1. ScSb in P6_3/mmc, external pressure of 0.5 GPa: DFT-r2SCAN lattice parameter along the a axis 4.145 angstrom, c 6.935 angstrom, density 5.367 g/cm³, mean distance to the closest neighbouring atom 2.955 angstrom, distance from scandium to the closest atom in its first coordination shell 2.955 angstrom, largest Sc–ligand distance in the first coordination shell 2.955 angstrom
2. SnTiPtSe6 in R3: rev-vdW-DF2 (remark: doubtful: the cell and its end members may not have kept one structure) formation energy referenced to the R-3 phases of SnPt2Se6 and SnTi2Se6 45.83 meV per atom
3. Rh2PtNiAl4 in R-3m: OFR2 density of states within about 0.2 eV of the Fermi energy 0.580 states/eV per atom
4. CuPt-ordered InP0.5As0.5: DFT-HSE06 atomic volume 27.1 Å³/atom
5. L12 MnNi3 in Pm-3m, under biaxial strain of +1.6% in the (001) plane, other dimensions fixed: MACE-MPA-0 (machine-learned potential) frequency of the lowest Γ-point optical mode (negative values denote imaginary frequencies) 180.0 1/cm
6. Ba2RuZnO6 in Fm-3m: PBEsol+SOC (remark: not the ground state) density of states within about 0.2 eV of the Fermi energy 0.524 states/eV per atom, maximum local spin moment 1.180 Bohr magnetons, maximum absolute local orbital moment 0.058 Bohr magnetons
7. K3In2GaO6 in C2/m: DFT-PBEsol effective mass of electrons 0.30 m_0
8. Sc3In2Al2N7 in R-3m, +1% equibiaxial strain in (0001): PBE0 calculated band gap 2.50 eV
9. Cs2MoCl4Br2 in I4/mmm: DFT (LDA) net spin moment 0.22 μB/atom
10. Cd2MgSeTe2 in Imm2: DFT (LDA) frequency of the lowest Γ-point optical mode (negative values denote imaginary frequencies) 35.57 1/cm
11. PdTe2 in P-3m1: DFT (LDA) atomic volume 23.5 Å³/atom [expt.: volume 23.90 Å³/atom (113 K, diffraction)]
12. Co2NiIn2 in R3m, in the Co2NiAl2 lattice: AM05 density of states within about 0.2 eV of the Fermi energy 1.168 states/eV per atom, spin polarization near the Fermi level -59.26 %, maximum local spin moment 0.925 Bohr magnetons
13. RbMgAuS2 in Cmme: DFT-HSE06 calculated minimum direct energy gap 3.087 eV
14. NaLi2Bi in Immm: WC calculated band gap 0.37 eV
15. Cu2CdGeS2Se2 in Fmm2: DFT-HSE06 frequency of the lowest Γ-point optical mode (negative values denote imaginary frequencies) 55.07 1/cm
16. Au2ScBO4 in I-4, in the Ag2ScBO4 lattice: DFT-PBEsol calculated band gap 0.00 eV